Within PBE, CuBiCl4 [Cmmm] (remark: doubtful) is found to have a lattice constant b of 9.750 Å and a lattice constant c of 3.861 Å. In experiments on PbNb2O6 (R3m), the volume is 13.62 Å³/atom (diffraction). PbNb2O6 [R3] was studied in r2SCAN, where its volume equals 13.9 Å³/atom. FeCo<sub>2</sub>Ni [C2/m, No. 12] (uniaxial [010] strain of +3%) was studied in LDA, where its density of states within about 0.2 eV of the Fermi level equals 1.113 states/eV per atom, its mean Fermi velocity equals 2.541 10⁵ m/s, its spin polarisation near the Fermi level equals -69.28 % and its largest spin moment on one atom equals 2.628 μB. Within PBEsol, PbSn4Te5 [I4/mmm] is found to have a formation energy of -0.30 eV/atom. GeSiP<sub>2</sub>Cl<sub>2</sub> [Pmm2, No. 25] was studied in optB86b-vdW, where its density of states within about 0.2 eV of the Fermi level equals 0.340 states/eV per atom. When Ge (Fd-3m) at ambient pressure is measured, the longitudinal speed of sound is 5400 m/s (low frequency), the transverse speed of sound is 3.26 km/s and the Debye temperature is 375 K (single crystal, from elastic constants, measured elastic constants). Within GFN1-xTB (tight binding), germanium (under 3 GPa pressure) is found to have a longitudinal speed of sound in a polycrystal of 4.994 km/s, a transverse speed of sound in a polycrystal of 2.527 km/s and an elastic Debye temperature of 294.6 K. CaSrF<sub>4</sub> [R-3m, No. 166] was studied in HSE06@PBE, where its calculated smallest direct gap equals 9.311 eV. Within PBE, InAlZnO4 [R3m] (+2% biaxial strain in the (0001) plane) is found to have a volume of 11.9 Å³/atom.